Computed values

Task: estimate the r²SCAN+rVV10 result for Al$_3$AsO$_6$ (P$\bar{3}$).
Answer: mean atomic volume 10 Å³/atom

Task: estimate the DFT (r2SCAN) result for Y$_3$Pt$_2$CuAl$_3$ (P$\bar{6}$2m) (spin-restricted).
Answer: mean atomic volume 19 Å³/atom

Q: What does r²SCAN+rVV10 give for BaSn2S5 (P1)?
A: The mean atomic volume is 28 Å³/atom.
Measurements on BaSn2S5 (Pccn) find a volume of 25.21 Å³/atom (293 K, diffraction).

Q: What does DFT (r2SCAN) give for Y$_{12}$Ru$_2$Cu$_2$Ag$_3$ (Immm)?
A: The mean atomic volume is 26 Å³/atom.

Q: What does r²SCAN+D4 give for HfNI (R-3m)?
A: The mean atomic volume is 21 Å³/atom.

Q: What does r²SCAN+U give for vanadium monoxide (P$\bar{6}$m2)?
A: The mean atomic volume is 10 Å³/atom.
Measurements on VO (Fm-3m) find a volume of 8.57 Å³/atom (diffraction).

Task: estimate the r²SCAN+rVV10 result for LiGaGeSe4 (I-4).
Answer: mean atomic volume 25 Å³/atom

Q: What does DFT (r2SCAN) give for Ra$_2$ZnWO$_6$ (P6$_3$mc)?
A: The mean atomic volume is 15 Å³/atom.

Q: What does r²SCAN+rVV10 give for La$_{12}$Ni$_3$CdZn$_3$ (R3) (spin-restricted)?
A: The mean atomic volume is 29 Å³/atom.

Q: What does r²SCAN+U give for Sr$_2$MnFeO$_6$ (Cc)?
A: The mean atomic volume is 12 Å³/atom.

Task: estimate the DFT (r2SCAN) result for Li2ZrTiO4 (I-4m2).
Answer: mean atomic volume 10 Å³/atom

Task: estimate the HSEsol result for RbAgHgTe2 (P2/m).
Answer: mean atomic volume 32 Å³/atom

Task: estimate the vdW-DF-cx result for SbAsP$_2$Se$_6$ (P1) (spin-restricted).
Answer: mean atomic volume 25 Å³/atom

Task: estimate the HSEsol result for double perovskite Ba$_2$CaTeO$_6$.
Answer: mean atomic volume 14 Å³/atom

Task: estimate the DFT (r2SCAN) result for BaLuFe3O7 (P312).
Answer: mean atomic volume 14 Å³/atom

Task: estimate the DFT (r2SCAN) result for Cs$_2$Np$_2$F$_{11}$ (Cm).
Answer: mean atomic volume 19 Å³/atom

Task: estimate the DFT (r2SCAN) result for Pd$_3$CrS$_4$ (P4$_2$/m).
Answer: mean atomic volume 18 Å³/atom

Task: estimate the DFT (r2SCAN) result for BiB3O6 (R3).
Answer: mean atomic volume 9 Å³/atom
In the lab, BiB3O6 (C2) shows a volume of 11.13 Å³/atom (diffraction).

Q: What does DFT (r2SCAN) give for barium titanium sulfide (Cmc2$_1$)?
A: The mean atomic volume is 23 Å³/atom.
Measurements on BaTiS3 (P63/mmc) find a volume of 22.92 Å³/atom (diffraction).

Task: estimate the r²SCAN+rVV10 result for MgZn2P2 (P-3m1).
Answer: mean atomic volume 17 Å³/atom

Q: What does r²SCAN+rVV10 give for rubidium hexafluoroplumbate (Fm$\bar{3}$m)?
A: The mean atomic volume is 18 Å³/atom.

Q: What does DFT-PBEsol give for K$_2$AgAuS$_2$ (C2/c)?
A: The mean atomic volume is 27 Å³/atom.

Q: What does DFT-PBE give for BeMnSiO$_4$ (Pc)?
A: The mean atomic volume is 11 Å³/atom.

Task: estimate the DFT (r2SCAN) result for Li$_3$Ni$_2$Nb$_3$O$_{12}$ (R3).
Answer: mean atomic volume 10 Å³/atom